crystal, symmetry, case, theory, average volume per atom [Å³ per atom], experiment
monoclinic MoW₆, C2/m, at 12 gigapascals, WC, 15.2, -
δ-Pd₂Al₃, P3̄m1, "ε_[11̄00] = -1%, uniaxial", MEAM (force field), 14.8, -
trigonal Hf₃ZrSb₂As₂, P3̄m1, biaxially strained by -1.5% in the (101̄0) plane, r²SCAN, 21.5, -
monoclinic ordered W₀.₄Mo₀.₆, C2/m, -, MACE-MPA-0 (machine-learned potential), 15.8, -
trigonal Ge₂Bi₂S₅, P3̄m1, biaxially strained by +2.4% in the (0001) plane, rev-vdW-DF2, 23.9, -
triclinic ZnCuMo₂O₈, P1̄, -, MACE-MPA-0 (machine-learned potential), 12.4, -
CO2, Pbcn, at 1.5 GPa, r²SCAN+rVV10, 12.4, "CO2 (Pa-3) at ambient pressure: volume = 14.82 Å³/atom (150 K, diffraction)"
tetragonal Ti₅Al₁₁, P4mm, "ε_[110] = +1.2%, uniaxial", GGA-PBEsol, 15.7, -
tetragonal Ta₂FeSi₂, P4/mbm, at 2 gigapascals, PET-OMat-S (machine-learned potential), 14.2, -
hexagonal Co₃N, -, FM state, GGA-PBEsol, 9.2, -
tetragonal La₂Rh₄GaAl₃, P4̄m2, -, PET-OMat-S (machine-learned potential), 19.1, -
orthorhombic V₃GaC, Cmcm, at 6 gigapascals, r²SCAN, 11.7, -